First-principles data

[SCAN+rVV10] CdO [R3m]: volume = 16.3 Å³/atom; vs experimental value: CdO (Fm-3m): volume = 12.95 Å³/atom (diffraction)
[DFT (r2SCAN)] Ti6AgGe [P-6m2] (remark: doubtful): resistivity from phonons at 300 K (in the basal plane) = 86.60 μΩ cm, resistivity from phonons at 300 K (along c) = 161.7 μΩ cm, electron-phonon coupling constant λ = 0.324, electrons' mean free path at 300 K = 2.396 nm
[LDA+SOC] Au1 Ni1 [P4/nmm, #129], at 4 GPa: net magnetic moment = 0.21 μB/atom
[r2SCAN+D4] Cd2 O3 Sr1 [Immm, #71], on the lattice of SrZn2O3 (remark: without LO-TO splitting): highest zone-center phonon frequency = 801 cm-1
[PBEsol+DMFT] 1T-MoTe2 [P-3m1]: largest lasting moment of a d shell in the paramagnet = 0.209 μB, largest instantaneous moment of a d shell = 1.871 μB, mass enhancement of the quasiparticles = 1.199
[HISS] Ca3 O4 V1 [P2/c, #13]: calculated band gap = 4.28 eV
[DFT-PBEsol] Cu2 S3 Si1 Te1 Zn1 [Cm, #8]: volume = 19.4 Å³/atom
[MACE-MPA-0 (machine-learned potential)] LaCuAl2Ga [I4mm]: lowest optical phonon at the zone centre (negative if imaginary) = 99.26 cm⁻¹
[HISS+SOC] Al1 Ba2 O6 Sb1 [Fm-3m, #225]: mean electron effective mass = 0.31 m_e
[PET-OMat-S+D3(BJ) (machine-learned potential)] As1 Br1 Cl2 [P1, #1]: lowest optical phonon at the zone centre (negative if imaginary) = 47.64 cm⁻¹
[DFT (LDA)] Ga1 In1 Te1 [P3m1, #156]: lowest optical phonon at the zone centre (negative if imaginary) = 76.00 cm⁻¹
[DFT-PBEsol] Ga1 Ni2 V1 [P4/mmm, #123]: elastic Debye temperature = 444.7 K